Simulation summary

DFT (r2SCAN) predicts that KAl2PSe2 (P-4m2, #115) has a V/N of 24.3 A^3/atom. r2SCAN+U gives GdBi22Cu8ScO48 (C2, #5) a V/N of 14.9 A^3/atom. r2SCAN+rVV10 gives KGaS2 (I-42d, #122) a V/N of 24.6 A^3/atom. r2SCAN+rVV10 predicts that Li2InGaSi2Te2Se6 (P1, #1) has a V/N of 27.0 A^3/atom. DFT (r2SCAN) gives W8TcSi (P4/nmm) a V/N of 15.4 A^3/atom. Experiment gives Li2GeO3 (Cmc21) a volume of 10.66 Å³/atom (diffraction). DFT (r2SCAN) gives Li2GeO3 (C2/c, #15) a V/N of 8.4 A^3/atom. DFT (r2SCAN) gives Ba2Sc12Pd10CuSb12S2 (Pmm2, #25) a V/N of 22.6 A^3/atom. r2SCANh gives Ag2HgGeS4 (Pc) a V/N of 23.1 A^3/atom. DFT (r2SCAN) gives Ti6C5Sb (P63/mmc, #194) a V/N of 11.6 A^3/atom. r2SCAN+U gives AuTaWO6 (C2221, #20) a V/N of 13.7 A^3/atom. DFT (r2SCAN) predicts that CaGaAlSiN4 (P31, #144) has a V/N of 11.4 A^3/atom. DFT (r2SCAN) gives V2W2O11 (C2/m) a V/N of 13.2 A^3/atom. As measured, YMnGe (Pnma) has a volume of 19.69 Å³/atom (diffraction). DFT (r2SCAN) predicts that YMnGe (Pnma, #62) has a V/N of 20.0 A^3/atom. r2SCAN+rVV10 gives LuCoScSbI2 (R3m, #160) a V/N of 28.1 A^3/atom. DFT (r2SCAN) predicts that Zr6Si2B (P-62m, #189) has a V/N of 18.7 A^3/atom. r2SCAN+rVV10 gives CsC4 (R-3m, #166) a V/N of 22.6 A^3/atom. Experiment gives NaAgF4 (I4/mcm) a volume of 13.50 Å³/atom (diffraction). r2SCAN+rVV10 gives NaAgF4 (I4/mcm, #140) a V/N of 12.8 A^3/atom. Experimentally, RuB2 (Pmmn) has a volume of 8.97 Å³/atom (diffraction). DFT (r2SCAN) predicts that RuB2 (P63/mmc, #194) has a V/N of 8.9 A^3/atom. DFT (r2SCAN) gives V2In2C (P-3m1, #164) a V/N of 15.7 A^3/atom. DFT (r2SCAN) predicts that Mg3Al2P4 (P-42m) has a V/N of 21.1 A^3/atom. r2SCAN+rVV10 predicts that PbS2 (P-3m1, #164) has a V/N of 24.3 A^3/atom. r2SCAN+rVV10 predicts that Ca2Cd2As2S (R-3m) has a V/N of 23.6 A^3/atom. hybrid DFT (HSE06) gives NaGdI4 (P2/m, #10) a V/N of 43.4 A^3/atom. DFT (r2SCAN) gives TiHgInB (P-3m1, #164) a V/N of 17.6 A^3/atom. DFT (r2SCAN) gives TiInB (P-6m2, #187) a V/N of 14.8 A^3/atom. vdW-DF3-opt2 gives BaSbTe2F (P4/nmm, #129) a V/N of 30.4 A^3/atom. DFT (r2SCAN) gives CsZr28Se30 (Pmm2) a V/N of 21.3 A^3/atom. DFT (r2SCAN) predicts that SrAg4PdAl4Si4O18 (I41/amd, #141) has a V/N of 17.7 A^3/atom. r2SCAN+rVV10 predicts that CuBS2 (Cmc21, #36) has a V/N of 17.1 A^3/atom. r2SCAN+rVV10 predicts that WTeO6 (R-3, #148) has a V/N of 11.8 A^3/atom. Experimentally, RuO2 (P42/mnm) has a volume of 10.45 Å³/atom (diffraction). DFT (r2SCAN) gives modified-fluorite RuO2 a V/N of 9.5 A^3/atom. In the lab, WSi2 (I4/mmm) shows a volume of 13.48 Å³/atom (diffraction). r2SCAN+rVV10 predicts that hexagonal WSi2 has a V/N of 13.3 A^3/atom.